DFT results

Task: estimate the r2SCAN result for orthorhombic CdAu₅Ag₂ (space group Immm, no. 71).
Answer: crystallographic density Dx 15.41 g/cm^3, mean NN distance 2.905 angstrom, cell parameter a 5.809 angstrom, b-axis lattice constant 5.857 angstrom, c lattice constant 8.317 angstrom and mean nearest-neighbour (NN) distance of gold for a coordination number of 12 2.925 angstrom

Q: What does HSE06 give for BaSrCa2Bi2O (space group I4mm)?
A: The crystallographic density Dx is 5.785 g/cm^3, the mean NN distance is 2.841 angstrom, the cell parameter a is 4.890 angstrom, the c lattice constant is 17.74 angstrom and the ⟨d⟩ from the Bi site to its 9 NNs is 3.462 angstrom.

Q: What does r2SCAN give for BaCaTe2 (space group P4/mmm)?
A: The crystallographic density Dx is 4.617 g/cm^3, the mean NN distance is 3.386 angstrom, the cell parameter a is 4.793 angstrom, the c lattice constant is 6.772 angstrom and the ⟨d⟩ from the Ba site to its 6 NNs is 3.388 angstrom.

Q: What does r2SCAN give for tetragonal Pt₄BP (space group P4/mmm, no. 123)?
A: The crystallographic density Dx is 16.01 g/cm^3, the mean NN distance is 2.373 angstrom, the cell parameter a is 3.837 angstrom, the c lattice constant is 5.791 angstrom and the ⟨d⟩ from the Pt site to its 10 NNs is 2.626 angstrom.

Task: estimate the r2SCAN result for orthorhombic Al₄N₃As (space group Pmm2, no. 25).
Answer: crystallographic density Dx 3.694 g/cm^3, mean NN distance 1.973 angstrom, cell parameter a 3.233 angstrom, b-axis lattice constant 6.831 angstrom, c lattice constant 4.578 angstrom and average Al-site bond length (first coordination sphere) 1.933 angstrom

Q: What does PBEsol give for Ti2RhPtIn2 (space group P-6m2)?
A: The crystallographic density Dx is 10.40 g/cm^3, the mean NN distance is 2.647 angstrom, the cell parameter a is 4.599 angstrom, the c lattice constant is 5.433 angstrom and the ⟨d⟩ from the In site to its 11 NNs is 2.845 angstrom.

Q: What does r²SCAN+rVV10 give for monoclinic Hf₂ZrSnSe₄S₄ (space group C2/m, no. 12)?
A: The crystallographic density Dx is 5.758 g/cm^3, the mean NN distance is 2.593 angstrom, the cell parameter a is 12.13 angstrom, the b-axis lattice constant is 7.481 angstrom, the c lattice constant is 8.790 angstrom and the β (conventional cell) is 133.0 °.

Q: What does r2SCAN give for cubic H₈PNF₂ (space group F4̄3m, no. 216)?
A: The crystallographic density Dx is 1.656 g/cm^3, the mean NN distance is 1.333 angstrom, the cell parameter a is 7.148 angstrom, the mean nearest-neighbour (NN) distance of nitrogen for a coordination number of 4 is 1.035 angstrom and the mean nearest-neighbour (NN) distance of phosphorus for a coordination number of 4 is 1.418 angstrom.

Q: What does r2SCAN give for RuIrGe2 (space group P4/mmm)?
A: The crystallographic density Dx is 12.94 g/cm^3, the mean NN distance is 2.629 angstrom, the cell parameter a is 3.074 angstrom, the c lattice constant is 5.957 angstrom and the ⟨d⟩ from the Ir site to its 8 NNs is 2.647 angstrom.

Task: estimate the r2SCAN result for cubic Ag₄Cu₄BiSb₃ (space group P4̄3m, no. 215).
Answer: crystallographic density Dx 8.775 g/cm^3, mean NN distance 2.663 angstrom, cell parameter a 6.201 angstrom, mean nearest-neighbour (NN) distance of antimony for a coordination number of 4 2.663 angstrom and mean nearest-neighbour (NN) distance of bismuth for a coordination number of 4 2.753 angstrom

Task: estimate the r2SCAN result for orthorhombic CdMg₃S₄ (space group Pmm2, no. 25).
Answer: crystallographic density Dx 2.791 g/cm^3, mean NN distance 2.461 angstrom, cell parameter a 4.044 angstrom, b-axis lattice constant 8.085 angstrom, c lattice constant 5.706 angstrom and ⟨d⟩ from the S site to its 4 NNs 2.475 angstrom

Q: What does r2SCAN give for cubic TaIr₇ (space group Fm3̄m, no. 225)?
A: The crystallographic density Dx is 21.82 g/cm^3, the mean NN distance is 2.738 angstrom, the cell parameter a is 7.745 angstrom and the ⟨d⟩ from the Ta site to its 12 NNs is 2.738 angstrom.

Task: estimate the r2SCAN result for trigonal ZnSnTeO₆ (space group P312, no. 149).
Answer: crystallographic density Dx 6.432 g/cm^3, mean NN distance 1.978 angstrom, cell parameter a 5.204 angstrom, c lattice constant 4.489 angstrom and ⟨d⟩ from the Zn site to its 6 NNs 2.174 angstrom

Task: estimate the r2SCAN result for orthorhombic WMoAl₂ (space group Pmmm, no. 47).
Answer: crystallographic density Dx 9.092 g/cm^3, mean NN distance 2.703 angstrom, cell parameter a 2.705 angstrom, b-axis lattice constant 4.165 angstrom, c lattice constant 5.411 angstrom and ⟨d⟩ from the Al site to its 12 NNs 2.787 angstrom

Task: estimate the HSE06 result for beta-trilithium nitride (space group P6₃/mmc, no. 194).
Answer: crystallographic density Dx 1.739 g/cm^3, mean NN distance 2.037 angstrom, cell parameter a 3.506 angstrom, c lattice constant 6.248 angstrom and ⟨d⟩ from the N site to its 11 NNs 2.175 angstrom
In the lab, it shows a = 3.562, c = 6.336 Å (293 K, powder X-ray diffraction). In the lab, Li3N (P6/mmm) shows a density of 1.27 g/cm³.

Task: estimate the r2SCAN result for tetragonal LaGe₂NbO₈ (space group I4̄, no. 82).
Answer: crystallographic density Dx 6.153 g/cm^3, mean NN distance 1.845 angstrom, cell parameter a 4.930 angstrom, c lattice constant 11.22 angstrom and ⟨d⟩ from the La site to its 8 NNs 2.443 angstrom